Hf2Rh (Fd-3m): calculated and measured properties

### Debye temperature
| source | value | notes |
|---|---|---|
| DFT-r2SCAN | 246 K | calculated |
| measured | 176 K | Ti2Ni type, calorimetric, as-cast, low-temperature specific heat |
| measured | 178 K | Ti2Ni type, calorimetric, annealed 2 h at 1300 °C, low-temperature specific heat |

### Lattice constant a
| source | value | notes |
|---|---|---|
| DFT-r2SCAN | 12.3 Å | calculated |
| measured | 12.324 Å | Ti2Ni type, X-ray diffraction |
| measured | 12.3 Å | Ti2Ni type, X-ray diffraction |
| measured | 12.325 Å | Ti2Ni type, nominal 30 at% Rh, 500 ppm oxygen, quenched from 1200 C, X-ray diffraction |
| measured | 12.326 Å | Ti2Ni type |

### Band gap
| source | value | notes |
|---|---|---|
| r2SCAN+rVV10 | 0.00 eV | calculated |
| DFT-r2SCAN | 0.00 eV | calculated |
| measured | 0 eV | Ti2Ni type, a metal, no gap |

### Formation energy
| source | value | notes |
|---|---|---|
| r2SCAN+rVV10 | -0.631 eV/atom | calculated |
| DFT-PBEsol | -0.582 eV/atom | calculated |
| DFT-r2SCAN | -0.639 eV/atom | calculated |
| MACE-MPA-0 (machine-learned potential) | -0.623 eV/atom | calculated |
| DFT-HSE06 | -0.729 eV/atom | calculated |
| measured | -201 kJ/mol, or -0.693 eV per atom | formation enthalpy, give or take 0.016 |